With PET-MAD-S 1.6 (machine-learned potential), we obtain for rhombohedral Pb3Si7 in R3m, no. 160 (remark: without LO-TO splitting) a highest zone-center phonon frequency of 474 cm⁻¹.
With SevenNet-0 (machine-learned potential), we obtain for monoclinic AgAsO2 in C2/m, no. 12 (remark: without LO-TO splitting) a highest zone-center phonon frequency of 754 cm⁻¹.
With PBEsol, we obtain for trigonal CdHgTe2 in P3m1, no. 156 (uniaxial strain ε = -1% along [11-20]) (remark: without LO-TO splitting) a highest zone-center phonon frequency of 145 cm⁻¹.
With r2SCAN, we obtain for orthorhombic Ta2O5 (ditantalum pentoxide) in Cmmm, no. 65 (+1.5% biaxial strain parallel to (001)) (remark: without LO-TO splitting) a highest zone-center phonon frequency of 795 cm⁻¹.
Experiment gives AlN (F-43m) a highest zone-centre phonon of 646 cm⁻¹ (film, infrared spectroscopic ellipsometry). Calculations on cubic AlN (aluminium nitride) in Fm-3m, no. 225 (uniaxial strain ∥ [111]: +2%, transverse dimensions constant) with PBE+D3 (remark: without LO-TO splitting) yield a highest zone-center phonon frequency of 441 cm⁻¹.
With r2SCAN, we obtain for AlCTi2 MAX phase in P63/mmc, no. 194 (P = 12 GPa) (remark: without LO-TO splitting) a highest zone-center phonon frequency of 694 cm⁻¹.
Calculations on rhombohedral CIn2S in R-3m, no. 166 with PET-MAD-S 1.6 (machine-learned potential) (remark: without LO-TO splitting) yield a highest zone-center phonon frequency of 413 cm⁻¹.
Calculations on In3GaP4 in R3m with PET-OMat-S (machine-learned potential) (remark: without LO-TO splitting) yield a highest zone-center phonon frequency of 345 cm⁻¹.